According to HSE06 hybrid DFT, cubic BiRb₃ [Fm3̄m] has a theoretical band gap E_g of 0.64 eV. At the HSE06 hybrid DFT level, triclinic F₅Fe₆O₇ [P1] shows a theoretical band gap E_g of 1.68 eV. According to HSE06 hybrid DFT, monoclinic C₁₁H₁₅N₃O₂ [C2/c] has a theoretical band gap E_g of 3.25 eV. At the r2SCAN meta-GGA level, Sc3Ni2Zn [P4/mmm] shows a theoretical band gap E_g of 0.00 eV. According to r2SCAN meta-GGA, La2ZrIr4Ga3 [P-4m2] has a theoretical band gap E_g of 0.00 eV. According to r2SCAN meta-GGA, tetragonal AtH₂Na₃ [I4/mmm] has a theoretical band gap E_g of 3.84 eV. At the HSE06 hybrid DFT level, ilmenite-type MgMnO₃ shows a theoretical band gap E_g of 3.88 eV. According to r2SCAN meta-GGA, NbCo2Ir [P4/mmm] has a theoretical band gap E_g of 0.00 eV. According to HSE06 hybrid DFT, orthorhombic AgAsKRb [Ama2] has a theoretical band gap E_g of 1.85 eV. According to r2SCAN meta-GGA, tetragonal FePd₁₂Sb₃ [P4/mmm] has a theoretical band gap E_g of 0.00 eV. According to r2SCAN meta-GGA, tetragonal AuNiTi₂ [P4mm] has a theoretical band gap E_g of 0.00 eV. According to HSE06 hybrid DFT, Mn23FeO32 [P-1] has a theoretical band gap E_g of 2.55 eV. According to HSE06 hybrid DFT, K3NaCu2F9 [P-3m1] has a theoretical band gap E_g of 1.02 eV. At the HSE06 hybrid DFT level, rhombohedral As₂EuGa₂O₇ [R32] shows a theoretical band gap E_g of 2.71 eV. According to HSE06 hybrid DFT, monoclinic BaCl₆Hf [C2/c] has a theoretical band gap E_g of 5.22 eV. According to HSE06 hybrid DFT, monoclinic B₈CuDy₂O₁₆ [P2₁/c] (remark: 4f levels left out) has a theoretical band gap E_g of 4.58 eV. At the r2SCAN+U level, orthorhombic Ce₂O₄Rb [Cmcm] shows a theoretical band gap E_g of 0.00 eV. According to r2SCAN meta-GGA, trigonal BaNbO₆V [P3] has a theoretical band gap E_g of 3.04 eV. According to HSE06 hybrid DFT, orthorhombic CuF₅Na₂ [Imm2] has a theoretical band gap E_g of 3.53 eV. At the HSE06 hybrid DFT level, monoclinic BrNO [P2₁/c] shows a theoretical band gap E_g of 2.34 eV. According to HSE06 hybrid DFT, orthorhombic Cu₂GeS₃ [Cmc2₁] has a theoretical band gap E_g of 1.50 eV. In the lab, Cu2GeS3 (Cc) shows a band gap of 1.65 eV (powder, 295 K, quantum-efficiency edge). At the HSE06 hybrid DFT level, AgBiSbS4 [Imma] shows a theoretical band gap E_g of 0.00 eV. According to HSE06 hybrid DFT, monoclinic Cs₃Ho₂LaSe₆ [C2/m] (remark: 4f levels left out) has a theoretical band gap E_g of 2.69 eV. According to r2SCAN meta-GGA, orthorhombic La₂Pt₃Sb [Fmmm] has a theoretical band gap E_g of 0.00 eV. According to HSE06 hybrid DFT, monoclinic Ag₂Ga₂S₃Te [C2] has a theoretical band gap E_g of 1.91 eV. At the HSE06 hybrid DFT level, rhombohedral Br₄EuPb [R3̄m] shows a theoretical band gap E_g of 1.83 eV. According to HSE06 hybrid DFT, monoclinic Br₂CeCl [P2₁/m] has a theoretical band gap E_g of 4.45 eV. According to HSE06 hybrid DFT, TlNCl [Immm] has a theoretical band gap E_g of 4.05 eV. According to HSE06 hybrid DFT, trigonal CaO₆PdTe [P3̄1c] has a theoretical band gap E_g of 3.60 eV. At the r2SCAN meta-GGA level, monoclinic CaGdLiS₃ [C2/m] shows a theoretical band gap E_g of 1.88 eV. At the HSE06 hybrid DFT level, 2H-CrS₂ shows a theoretical band gap E_g of 0.96 eV. According to r2SCAN meta-GGA, hexagonal CaMgPt [P6̄2m] has a theoretical band gap E_g of 0.00 eV.